DFT results

[MACE-MPA-0 (machine-learned potential)] PdSc2SnO6 (space group P-6m2): elastic constant C11 = 170.3 GPa, elastic constant C12 = 204.3 GPa, elastic constant C13 = 117.4 GPa, elastic constant C33 = 192.2 GPa, elastic constant C44 = 55.11 GPa
[PBE] magnesium germanium nitride (space group R-3m), +1.6% [0001] uniaxial strain: lowest optical phonon at the zone centre (negative if imaginary) = 194.6 cm⁻¹, mean electronic relative permittivity = 6.453, long-wavelength refractive index (mean over directions) = 2.540, birefringence (extraordinary less ordinary index) = -0.200
[PBEsol] Ba2TiRuO6 (space group P4/mmm), -3% biaxial strain parallel to (001): lattice constant a = 3.844 Å, lattice constant c = 8.165 Å, density = 7.151 g/cm³, mean distance to the nearest neighbour = 2.100 Å, shortest distance from Ru to its first shell of neighbours = 1.922 Å, longest distance from Ru to its first shell of neighbours = 2.066 Å
[MEAM (force field)] Cu3Au-type MnNi3: lowest optical phonon at the zone centre (negative if imaginary) = 212.8 cm⁻¹
[PBE] Tl2ZnZrS4 (space group C2/m), +3% biaxial strain parallel to (001): volume = 24.5 Å³/atom
[LDA] YPtIn (space group P-62m): computed band gap = 0.00 eV; vs measured: band gap = 0 eV (a metal, no gap)
[PBE] Ga4As3P (space group P-43m): formation energy = -0.36 eV/atom
[r2SCAN] Al2SiO5 (space group C2/c): energy relative to the P-1 structure = 84.73 meV/atom
[PET-OMat-S (machine-learned potential)] thallium arsenic selenide (space group R3m), shear strain of +0.75% between the [1-100] and [11-20] directions: energy relative to the unstrained cell = 0.020 meV/atom, shear stress = 0.032 GPa
[HSE06@PBE] Rb4Ca3CdCl12 (space group Im-3m), [001] axis strained by +1.5%, remaining dimensions unchanged: computed smallest direct gap = 6.124 eV
[r2SCAN] bcc Fe (space group Im-3m): elastic Debye temperature = 428.0 K; vs measured: Debye temperature = 467 K (α, bulk)
[PBE] La2Pd7Ni2Sb3 (space group Cmcm): formation energy = -0.64 eV/atom
[LDA] AgTaO3 (space group R-3c), +1.5% uniaxial strain along [0001]: hole mass (harmonic mean over directions) = 1.480 m_e, energy relative to the unstrained cell = 1.262 meV/atom, uniaxial stress, positive in tension = 2.420 GPa
[LAK] Pb2SnTiS6 (space group Amm2), at p = 2 GPa: computed band gap = 0.00 eV
[PBE+U] LiCdVF6 (space group P-31c): lattice constant a = 5.236 Å, lattice constant c = 9.727 Å; vs measured: a = 5.13, c = 9.52 Å (powder X-ray diffraction)
[MACE-MPA-0 (machine-learned potential)] HfTi3VN5 (space group Cm), +1% biaxial strain parallel to (100): volume = 10.0 Å³/atom